DFT results

Formula, Space group, System, Functional, Remark, Calculated VBM–CBM gap [eV], observed
ZrSnS4, "P-4m2, no. 115", -, DFT (LDA), -, 0.00, -
MoTe2, -, "sheet, -2.4% biaxial strain in its plane", DFT-PBE, -, 1.13, -
WS3, "P4/nmm, no. 129", -, HSE03, -, 0.00, -
rutile HfO2, -, "+3% biaxial strain in (001), no Poisson relaxation", GW (G0W0@PBE), -, 5.24, unstrained HfO2 (amorphous): band gap = 5.7 eV (electron energy loss spectroscopy)
Ba2SnPbO6, "I4/mmm, no. 139", -, hybrid DFT (HSE06), -, 0.68, -
SnSiC2, "P3m1, no. 156", -, PBE0, -, 3.02, -
GeInSbTe4, -, "sheet, cell parameters taken from GeBiSbTe4", DFT (r2SCAN), -, 0.00, -
WMo3Te8, "P-6m2, no. 187", "uniaxial [11-20] strain of -3%, laterally clamped", HSE06@PBE, -, 1.03, -
Hg2O, "Pn-3m, no. 224", -, DFT-PBEsol, -, 0.00, -
Au2In2Bi, "P3m1, no. 156", -, DFT-PBEsol, -, 0.00, -
H2O, "P4_2nm, no. 102", -, HSE06@PBE, -, 7.66, "H2O (ice, P63/mmc): optical gap = 7.4 eV (ultraviolet absorption edge)"
CdZnO2, "P3m1, no. 156", under biaxial strain of +1.5% in the (0001) plane, DFT (LDA), -, 0.00, -
B-Nb2O5, "C2/c, no. 15", +1.6% strain applied along the [010] axis, HSE06+D3(BJ), -, 4.06, "unstrained Nb2O5 (orthorhombic, Pbam): band gap = 3.5 eV"
cubic BaZrO3, -, -, GW (G0W0@PBE), -, 4.49, "band gap = 5.02 eV (powder, diffuse reflectance)"
TaNb5, P2/m, on the lattice of TaW5, DFT (LDA), -, 0.00, -
In2S3, "Cc, no. 9", -, HSE06@PBE, -, 1.94, In2S3 (I41/amd): band gap = 2.1 eV
BaGd, Pm-3m, +2% biaxial strain in the (001) plane, DFT (LDA), -, 0.00, -
Ga2TeSe, "P-6m2, no. 187", "ordering with P-6m2 symmetry, 30% of pairs unlike", PBE+rVV10L, doubtful: the gap is so narrow that the bands may be crossed or inverted, 0.13, "GaTe0.5Se0.5 (alloy, monoclinic, C2/m): band gap = 1.8 eV (nanostructure, photoluminescence)"
ZrCr3N4, "Cmmm, no. 65", at a pressure of 6 GPa, DFT (r2SCAN), -, 0.00, -
GeC2O6, "C222, no. 21", -, DFT (LDA), -, 3.97, -
W4Se3Te5, "Pm, no. 6", under biaxial strain of +1% in the (001) plane, DFT (r2SCAN), -, 0.00, -
Ga, "I-43d, no. 220", under biaxial strain of -0.5% in the (111) plane, LAK, -, 0.00, "unstrained Ga (phase not stated): band gap = 0 eV (a metal, no gap)"
InGaTe2, "P-6m2, no. 187", -, HSE06@PBE, -, 0.59, -
RuCoRh, "I4mm, no. 107", -, DFT-PBE, -, 0.00, -
HfGe2SiO8, C2, -, DFT-PBEsol, -, 4.33, -
HfTi2VSi8, "Pm, no. 6", -, WC, -, 0.00, -
HfSSe, -, sheet, HSE06@PBE, -, 1.53, -
VOCl3, "P4_2/mnm, no. 136", at a pressure of 1.5 GPa, r²SCAN+rVV10, -, 1.30, -
BiCoO2S, "P4mm, no. 99", -, DFT-PBEsol, doubtful, 0.00, -
Mg4S2SeTe, "P3m1, no. 156", -, GW (G0W0@PBE), -, 2.60, -
TiPt2S2Se4, -, sheet, DFT (r2SCAN), -, 0.84, -
KLaTi2O6, "I-42m, no. 121", under biaxial strain of -1.5% in the (001) plane, hybrid DFT (HSE06), -, 3.60, -